First-principles data

[DFT-PBE] rhombohedral perovskite lanthanum gallate: volume = 12.3 Å3/atom; vs experiment: volume 11.91 Å³/atom (diffraction)
[LDA (VWN)] wurtzite gallium(III) phosphide (space group P63mc, no. 186): calculated minimum direct energy gap = 1.217 eV; vs experiment: GaP (P63mc): band gap 2.19 eV (nanostructure, film, 10 K, photoluminescence excitation)